Computed values

YAg3Sb2 (space group P4/nmm) was studied in r2SCAN+rVV10, where its calculated band gap Eg equals 0.00 eV.

Within r2SCAN, Ca3PN (space group Pm-3m) is found to have a calculated band gap Eg of 1.14 eV.

La2NbO4 (space group P4/mmm) was studied in r2SCAN, where its calculated band gap Eg equals 0.00 eV.

Within HSE06, K3ZrSeBrF4 (space group I4mm) is found to have a calculated band gap Eg of 4.84 eV.

Ag₂BiGeO₅ (space group No. 129) was studied in r2SCAN+rVV10, where its calculated band gap Eg equals 0.00 eV.

Within r2SCAN, CaSO4 (space group P-3) is found to have a calculated band gap Eg of 6.47 eV.

Ag₂HfV₂O₈ (space group No. 147) (no spin) was studied in r2SCAN+U, where its calculated band gap Eg equals 2.96 eV.

cubic CrN was studied in HSE06, where its calculated band gap Eg equals 1.47 eV.

Co₅Ge₃ (space group No. 15) was studied in r2SCAN, where its calculated band gap Eg equals 0.00 eV.

Re3Se4Cl (space group P-1) was studied in DD-r2SCANH with spin-orbit coupling, where its calculated band gap Eg equals 1.69 eV. In experiments on Re3Se4Cl (P-1), the band gap is 1.58 eV (scanning tunnelling spectroscopy).

CaSiO3 (space group P21/m) was studied in HSE06, where its calculated band gap Eg equals 6.59 eV.

Within HSE06, Na2HgZrO4 (space group P2/c) is found to have a calculated band gap Eg of 2.88 eV.

ZrZnBi2 (space group Cmc21) was studied in r2SCAN+rVV10, where its calculated band gap Eg equals 0.00 eV.

Within HSE06, BaHgIn₂Te₄ (space group No. 125) is found to have a calculated band gap Eg of 0.50 eV.

Li₆ZnV₃O₃H₆F₂₃ (space group No. 146) was studied in HSE06, where its calculated band gap Eg equals 5.81 eV.

Rb3Sb2I6Br3 (space group P-3m1) was studied in HSE06, where its calculated band gap Eg equals 1.90 eV.

Within HSE06, CO₂ (space group No. 136) is found to have a calculated band gap Eg of 8.43 eV.

Within r2SCAN, ThFe (space group No. 141) is found to have a calculated band gap Eg of 0.00 eV.

YMgFeCo3 (space group R3m) was studied in r2SCAN, where its calculated band gap Eg equals 0.00 eV.

Ba2BiAlO6 (space group Fm-3m) was studied in HSE06, where its calculated band gap Eg equals 1.19 eV.

CuPtS2 (space group C2/m) was studied in r2SCAN+rVV10 (remark: without spin-orbit coupling), where its calculated band gap Eg equals 0.00 eV.

Within HSE06, In₃WO₆ (space group No. 2) is found to have a calculated band gap Eg of 0.00 eV.

Within HSE06, Tl₅Gd₃O₁₂ (space group No. 164) is found to have a calculated band gap Eg of 0.00 eV.

AgAs₁₅O₄₀ (space group No. 5) (start: HSE06) was studied in GW (G₀W₀@HSE06), where its calculated band gap Eg equals 3.47 eV.